Calculations on hexagonal SnYbLi (P6_3/mmc) with r2SCAN yield a G of 31.7 GPa and a Young's modulus of 76 GPa.
Calculations on hexagonal Sn2NiZr6 (P-62m) with r2SCAN yield a G of 56.4 GPa and a Young's modulus of 146 GPa.
Calculations on orthorhombic TaTiO4 (Cmmm) (no spin) with PBE yield a G of 96 GPa and a Young's modulus of 250 GPa.
Calculations on tetragonal Heusler GaMnPt2 with r2SCAN yield a G of 56.5 GPa and a Young's modulus of 154 GPa.
Calculations on hexagonal Co3WB2 (P6/mmm) with PBE yield a G of 170 GPa and a Young's modulus of 428 GPa.
Calculations on cubic barium metastannate (Pm-3m) with r2SCAN yield a G of 103 GPa and a Young's modulus of 253 GPa. In experiments on it, the shear modulus is 99.9 GPa (polycrystal, 95% dense, ultrasonic pulse-echo) and the Young's modulus is 244 GPa (cubic, ceramic, 298 K, about 95% dense).
With r2SCAN+rVV10, we obtain for rhombohedral SnPbAg2I6 (R3) a G of 6 GPa and a Young's modulus of 15 GPa.
Calculations on tetragonal CoLaSb2 (P4/nmm) with PBE yield a G of 37.6 GPa and a Young's modulus of 95 GPa.
Calculations on tetragonal ZnHg3Te4 (I-42m) with r2SCAN+rVV10 yield a G of 16 GPa and a Young's modulus of 42 GPa.
With r2SCAN, we obtain for tetragonal Co4CaKAs4 (P4/mmm) a G of 32 GPa and a Young's modulus of 79 GPa.
Calculations on L21 SnPd2Y with r2SCAN yield a G of 21 GPa and a Young's modulus of 59 GPa.
Calculations on perovskite potassium vanadium trifluoride with PBE yield a G of 32 GPa and a Young's modulus of 82 GPa.
With PBE, we obtain for tetragonal CrTmO4 (I4_1/amd) a G of 50 GPa and a Young's modulus of 133 GPa.
Calculations on monoclinic Cu2O3 (copper sesquioxide) (P2_1/m) with r2SCAN+rVV10 yield a G of 44 GPa and a Young's modulus of 114 GPa.
With PBE, we obtain for orthorhombic Cr2EuB6 (Immm) a G of 175 GPa and a Young's modulus of 415 GPa.
With r2SCAN, we obtain for orthorhombic TaCuK2S4 (Fddd) a G of 11 GPa and a Young's modulus of 28 GPa.
With r2SCAN, we obtain for hexagonal Ga2V3Hf3B (P-62m) a G of 104 GPa and a Young's modulus of 255 GPa.
Calculations on orthorhombic FeMoB (Pnma) (no spin) with PBE yield a G of 141 GPa and a Young's modulus of 368 GPa.
Calculations on monoclinic Th2Se3S (P2_1) with r2SCAN+rVV10 yield a G of 26 GPa and a Young's modulus of 67 GPa.
With r2SCAN, we obtain for Cr2Ir3 (P-3m1) a G of 156 GPa and a Young's modulus of 391 GPa.
Calculations on CaBeAs2 (P21/m) with r2SCAN yield a G of 45.3 GPa and a Young's modulus of 109 GPa.
Calculations on gamma-Be2BO3F with PBE yield a G of 55 GPa and a Young's modulus of 143 GPa.
Calculations on BeBON (R3m) with PBE yield a G of 236 GPa and a Young's modulus of 552 GPa.
With r2SCAN, we obtain for AlBO3 (C2/c) a G of 190.6 GPa and a Young's modulus of 461 GPa.